DFT results

## monoclinic GeO2 (germania) (space group No. 15)
HSE06@PBE results
calculated smallest direct gap: 5.544 eV
measured: GeO2 (rutile, P42/mnm): band gap 4.68 eV (10 K, optical absorption)

## ScSi2TaO8 (space group I-4m2), +1% uniaxial strain along [001]
DFT (r2SCAN) results
calculated smallest direct gap: 4.252 eV

## rhombohedral ordered Cd0.8Zn0.2S0.6Se0.4 (space group No. 160), +2.4% (0001) biaxial strain
mBJ results
calculated smallest direct gap: 2.068 eV

## hawleyite (cadmium sulphide), +3% (111) biaxial strain
HSE06@PBE results
calculated smallest direct gap: 1.668 eV
measured: unstrained CdS (F-43m): band gap 2.5 eV

## Sn2HfGeN4 (space group Cm), +2.25% uniaxial strain along [100], other dimensions held
HSE06@PBE results
calculated smallest direct gap: 2.407 eV

## Na2CdF2Cl2 (space group P4/mmm)
DFT (r2SCAN) results
calculated smallest direct gap: 4.629 eV

## Ge3Si3N8 (space group Pm), -1% biaxial strain in the (100) plane
DFT (LDA) results
calculated smallest direct gap: 3.548 eV

## rhombohedral ordered LiTa0.5Nb0.5O3 (space group No. 146), +1.5% [11-20]/[0001] shear strain
DFT (PBE) results
calculated smallest direct gap: 3.522 eV